Compound, Symmetry, Case, Functional, Remark, Result, expt.
WMoSe4, Pm, -, HSE06+D3, -, computed band gap 1.21 eV, "Mo0.5W0.5Se2 (monolayer, P63/mmc): optical gap = 1.57 eV (monolayer, 300 K, photoluminescence)"
Ta₇V₃O₂₀, "Cmmm, No. 65", -, DFT (r2SCAN), -, magnetic moment 0.00 μB per atom, -
Mn2In2O7, Fd-3m, (211) surface, DFT (r2SCAN), -, surface energy 1.80 J/m², -
Al₂V₄O₁₃, "C2/m, No. 12", -, DFT (r2SCAN), -, share of the equilibrium shape on its main form of face 76 %; mean surface energy of the equilibrium shape 0.31 J/m²; formation energy of a 5 nm particle -2.648 eV per atom, -
anti-bixbyite Mg₃N₂, -, -, DD-r2SCANH, -, excess of the least direct gap over the band gap by DD-r2SCANH 0.00 eV, -
SmAg₇Mn₇ScF₄₈, "P1, No. 1", -, DFT (r2SCAN), 4f moments left out, largest atomic moment 2.38 μB; magnetisation 0.19 T; lead of parallel spins over the best other order -20 meV per magnetic atom, -
Mg₃Be₂Mo₂N₆, "P3̄m1, No. 164", -, DFT (r2SCAN), -, formation energy -1.12 eV per atom, -
PaHfC₂, "R3̄m, No. 166", -, DFT (r2SCAN), -, mean surface energy of the equilibrium shape 1.52 J/m²; flatness of the equilibrium shape 1; elongation of the equilibrium shape 1.01; formation energy of a 5 nm particle -0.577 eV per atom, -
La₁₅TcO₁₅Se₄S₈F, "Pm, No. 6", -, DFT (r2SCAN), -, formation energy -2.98 eV per atom, -
Mg₂₇Cd₈SnTe₃₆, "Pm, No. 6", -, HSEsol, -, computed band gap with spin-orbit coupling 2.31 eV; density 4.34 g/cm³; energy above competing phases 20 meV/atom, -
Lu₂UTiO₈, "C2, No. 5", -, hybrid DFT (HSE06), -, magnetic moment 0.00 μB per atom, -
Mo₆Ni₃GaN₂, "C2, No. 5", -, DFT (r2SCAN), -, magnetic moment 0.00 μB per atom, -
LiGaSn, "P6₃mc, No. 186", (112̄0) slab, DFT (r2SCAN), -, surface energy 0.65 J/m², -
LiHgZn₂BS₅, "P1, No. 1", P on the S site, "the study of a defect (r2SCAN+rVV10, against HSE06's band edges, with one trapped carrier's self-interaction removed)", -, "defect's formation energy in mid-gap, under the growth that favours it 1.76 eV", -
Li₄Ca₃Si₂N₆, "C2/m, No. 12", -, DFT (r2SCAN), -, density 2.86 g/cm³; cohesive energy 4.53 eV/atom, -
Mg₃ZnO₄, "P4/mmm, No. 123", -, hybrid DFT (HSE06), -, computed band gap 4.52 eV, -